First-principles data

crystal & symmetry & measured & theory & remark & result \\
\hline
RbMgAsO4·6H2O & Pmn21 & - & r2SCAN+rVV10 & - & band-gap shift per unit pressure 104 meV/GPa; calculated volumetric deformation potential of the energy gap -4.15 eV; calculated slope of the minimum direct gap vs. ln(V/V$_{0}$) -5.24 eV; bulk modulus 39.8 GPa \\
Rb$_{2}$Mg$_{2}$S$_{3}$ & C2/m & - & r2SCAN+rVV10 & - & band-gap shift per unit pressure 94.9 meV/GPa; calculated volumetric deformation potential of the energy gap -2.98 eV; calculated slope of the minimum direct gap vs. ln(V/V$_{0}$) -3.08 eV; bulk modulus 31.4 GPa \\
Ca4NF5 & Immm & - & DFT (r2SCAN) & - & band-gap shift per unit pressure 38.7 meV/GPa; calculated volumetric deformation potential of the energy gap -2.79 eV; calculated slope of the minimum direct gap vs. ln(V/V$_{0}$) -2.79 eV; bulk modulus 72.2 GPa \\
Sr3InP3 & Cmce & - & r2SCAN+rVV10 & - & band-gap shift per unit pressure -30.2 meV/GPa; calculated volumetric deformation potential of the energy gap 1.49 eV; calculated slope of the minimum direct gap vs. ln(V/V$_{0}$) 1.49 eV; bulk modulus 49.4 GPa \\
CuRhGeS$_{4}$ & Imma & - & DFT (r2SCAN) & - & band-gap shift per unit pressure 6.9 meV/GPa; calculated volumetric deformation potential of the energy gap -0.73 eV; calculated slope of the minimum direct gap vs. ln(V/V$_{0}$) -0.99 eV; bulk modulus 106 GPa \\
thomsenolite (NaCaAlF$_{6}$·H$_{2}$O) & - & - & DFT (r2SCAN) & - & band-gap shift per unit pressure 65.9 meV/GPa; calculated volumetric deformation potential of the energy gap -4.64 eV; calculated slope of the minimum direct gap vs. ln(V/V$_{0}$) -4.64 eV; bulk modulus 70.4 GPa \\
Dy$_{3}$GaS$_{6}$ & Cmc2$_{1}$ & - & DFT (r2SCAN) & 4f levels left out & band-gap shift per unit pressure -34.8 meV/GPa; calculated volumetric deformation potential of the energy gap 2.47 eV; calculated slope of the minimum direct gap vs. ln(V/V$_{0}$) 2.43 eV; bulk modulus 71.0 GPa \\
BaMgTe$_{2}$O$_{7}$ & Ama2 & - & DFT (r2SCAN) & - & band-gap shift per unit pressure 51.5 meV/GPa; calculated volumetric deformation potential of the energy gap -3.93 eV; calculated slope of the minimum direct gap vs. ln(V/V$_{0}$) -3.96 eV; bulk modulus 76.3 GPa \\
CuCrHfS$_{4}$ & Imma & - & DFT (r2SCAN) & - & band-gap shift per unit pressure -27.9 meV/GPa; calculated volumetric deformation potential of the energy gap 2.56 eV; calculated slope of the minimum direct gap vs. ln(V/V$_{0}$) 2.56 eV; slope of ln(magnetic moment) vs. ln(volume) 0.44; bulk modulus 91.6 GPa \\
NaBa$_{4}$Al$_{2}$B$_{8}$O$_{18}$Cl$_{3}$ & P4$_{2}$nm & - & DFT (r2SCAN) & - & band-gap shift per unit pressure 50.2 meV/GPa; calculated volumetric deformation potential of the energy gap -3.16 eV; calculated slope of the minimum direct gap vs. ln(V/V$_{0}$) -3.16 eV; bulk modulus 63.0 GPa \\
MgHgSeS & R3m & - & r2SCAN+rVV10 & - & band-gap shift per unit pressure 36.9 meV/GPa; calculated volumetric deformation potential of the energy gap -2.03 eV; calculated slope of the minimum direct gap vs. ln(V/V$_{0}$) -2.03 eV; bulk modulus 55.1 GPa \\
SrV$_{2}$O$_{2}$F$_{8}$ & C2/m & - & r2SCAN+rVV10 & - & band-gap shift per unit pressure -62.9 meV/GPa; calculated volumetric deformation potential of the energy gap 1.85 eV; calculated slope of the minimum direct gap vs. ln(V/V$_{0}$) 1.85 eV; bulk modulus 29.4 GPa \\
BiFeO$_{4}$ & I4$_{1}$md & - & r2SCAN+U & - & band-gap shift per unit pressure 10.5 meV/GPa; calculated volumetric deformation potential of the energy gap -1.74 eV; calculated slope of the minimum direct gap vs. ln(V/V$_{0}$) -5.45 eV; slope of ln(magnetic moment) vs. ln(volume) 0.09; bulk modulus 166 GPa \\
AuIn5Se8 & P-42m & - & r2SCAN+rVV10 & - & band-gap shift per unit pressure 30.7 meV/GPa; calculated volumetric deformation potential of the energy gap -1.09 eV; calculated slope of the minimum direct gap vs. ln(V/V$_{0}$) -0.61 eV; bulk modulus 35.5 GPa \\
Ca$_{3}$SeS$_{2}$ & P-3m1 & - & DFT (r2SCAN) & - & band-gap shift per unit pressure -41.6 meV/GPa; calculated volumetric deformation potential of the energy gap 2.41 eV; calculated slope of the minimum direct gap vs. ln(V/V$_{0}$) 1.47 eV; bulk modulus 58.0 GPa \\
K$_{2}$Ce$_{2}$S$_{5}$ & Cmce & - & r2SCAN+rVV10 & - & band-gap shift per unit pressure -0.5 meV/GPa; calculated volumetric deformation potential of the energy gap 0.02 eV; calculated slope of the minimum direct gap vs. ln(V/V$_{0}$) -0.01 eV; bulk modulus 45.5 GPa \\
CuC$_{3}$N$_{3}$H$_{4}$Br & P-1 & - & r2SCAN+rVV10 & - & band-gap shift per unit pressure 2.4 meV/GPa; calculated volumetric deformation potential of the energy gap -0.05 eV; calculated slope of the minimum direct gap vs. ln(V/V$_{0}$) -0.50 eV; bulk modulus 19.2 GPa \\
spinel ZnSc$_{2}$O$_{4}$ & - & - & DFT (r2SCAN) & - & band-gap shift per unit pressure 12.2 meV/GPa; calculated volumetric deformation potential of the energy gap -2.01 eV; calculated slope of the minimum direct gap vs. ln(V/V$_{0}$) -2.01 eV; bulk modulus 165 GPa \\
Ca$_{10}$(O$_{2}$)(PO$_{4}$)$_{6}$ & P-3 & - & DFT (r2SCAN) & - & band-gap shift per unit pressure 32.7 meV/GPa; calculated volumetric deformation potential of the energy gap -3.09 eV; calculated slope of the minimum direct gap vs. ln(V/V$_{0}$) -3.16 eV; bulk modulus 94.5 GPa \\
Mg$_{2}$Ti$_{4}$O$_{9}$ & P-3c1 & - & r2SCAN+U & - & band-gap shift per unit pressure 5.2 meV/GPa; calculated volumetric deformation potential of the energy gap -1.00 eV; calculated slope of the minimum direct gap vs. ln(V/V$_{0}$) -0.40 eV; slope of ln(magnetic moment) vs. ln(volume) 0.23; bulk modulus 193 GPa \\
FePtInO$_{6}$ & P4$_{2}$nm & - & r2SCAN+U & - & band-gap shift per unit pressure -11.2 meV/GPa; calculated volumetric deformation potential of the energy gap 2.02 eV; calculated slope of the minimum direct gap vs. ln(V/V$_{0}$) 3.50 eV; slope of ln(magnetic moment) vs. ln(volume) 0.67; bulk modulus 181 GPa \\
Cu$_{3}$TaTe$_{2}$Se$_{2}$ & Cmm2 & - & r2SCAN+rVV10 & - & band-gap shift per unit pressure -35.4 meV/GPa; calculated volumetric deformation potential of the energy gap 1.41 eV; calculated slope of the minimum direct gap vs. ln(V/V$_{0}$) 1.82 eV; bulk modulus 39.7 GPa \\
rhombohedral BiI3 & R-3 & bulk modulus 14 GPa (trigonal layered R-3, synchrotron XRD in diamond anvil cell) & r2SCAN+rVV10 & - & band-gap shift per unit pressure -78.0 meV/GPa; calculated volumetric deformation potential of the energy gap 0.93 eV; calculated slope of the minimum direct gap vs. ln(V/V$_{0}$) 1.00 eV; bulk modulus 11.9 GPa \\
Ba$_{2}$GaRuO$_{6}$ & Fm-3m & - & DFT (r2SCAN) & - & band-gap shift per unit pressure -6.3 meV/GPa; calculated volumetric deformation potential of the energy gap 1.06 eV; calculated slope of the minimum direct gap vs. ln(V/V$_{0}$) 0.77 eV; slope of ln(magnetic moment) vs. ln(volume) 0.16; bulk modulus 167 GPa \\